Calculated properties

HSE06 run on tetragonal sodium sulfhydrate (space group I4/m, #87), +1.2% isotropic strain within the (001) plane finished: theoretical band gap = 3.86 eV
LDA run on orthorhombic ZnCa2O3 (space group Immm, #71) finished: hole mass (harmonic mean over directions) = 1.698 m_e
r2SCAN run on chalcopyrite AgAlS2 (space group I-42d) finished: shear modulus (Hill average) = 20.51 GPa, Young's modulus (Hill average) = 56.11 GPa, elastic constant C11 = 92.67 GPa, elastic constant C12 = 61.59 GPa, elastic constant C13 = 61.84 GPa, elastic constant C33 = 83.80 GPa
r2SCAN run on wolframite-type ScNbO4 (space group P2/c) finished: bulk modulus = 179 GPa
optB88-vdW run on tetragonal ZrHfGe2As2 (space group P4mm, #99) (remark: doubtful) finished: density of states within about 0.2 eV of the Fermi level = 0.390 states/eV per atom
optB86b-vdW run on tetragonal NbSrNO2 (space group P4mm, #99) finished: theoretical smallest direct gap = 2.018 eV; vs experiment: NbSrNO2 (perovskite, I4/mcm): band gap = 1.8 eV (powder, UV-vis diffuse reflectance spectroscopy)
PET-OMat-S (machine-learned potential) run on Ta2MnFeRu4 (space group I4/mmm) finished: elastic Debye temperature = 382.4 K
r2SCAN run on Ta2CoRu5 (space group I4/mmm) finished: lowest optical phonon at the zone centre (negative if imaginary) = 64.95 cm⁻¹
PBEsol run on RbCsZn2As2 (space group P-3m1) finished: hole mass (harmonic mean over directions) = 0.074 m_e, shear modulus (Hill average) = 22.90 GPa, Young's modulus (Hill average) = 55.98 GPa, elastic constant C11 = 90.84 GPa, elastic constant C12 = 27.16 GPa
r2SCAN run on TiP-type molybdenum monocarbide, P = 8 GPa finished: lowest optical phonon at the zone centre (negative if imaginary) = 152.0 cm⁻¹
r²SCAN+D3(BJ) run on Na2PdH6 (space group Fm-3m), +1% uniaxial strain along [001] finished: volume = 10.3 Å³/atom
PBEsol run on trigonal Al2BP2As (space group P3m1, #156) (remark: without LO-TO splitting) finished: top optical phonon = 696 cm-1
WC run on tetragonal Ga2BaTe4 (space group P4/nbm, #125) finished: theoretical band gap = 0.25 eV
LDA run on orthorhombic AlLuMgO4 (space group Imma, #74), +2% [010] uniaxial strain, lateral dimensions fixed finished: theoretical smallest direct gap = 2.971 eV
HSE06 run on tetragonal ScNi2Ge2 (space group I4/mmm, #139) finished: lowest optical phonon at the zone centre (negative if imaginary) = 89.08 cm⁻¹
PBEsol run on trigonal CuInS2 (space group P3m1, #156), in the YCuS2 lattice (remark: without LO-TO splitting) finished: top optical phonon = 341 cm-1; vs experiment: unstrained CuInS2 (I-42d): highest zone-centre phonon = 328 cm⁻¹ (infrared spectroscopy)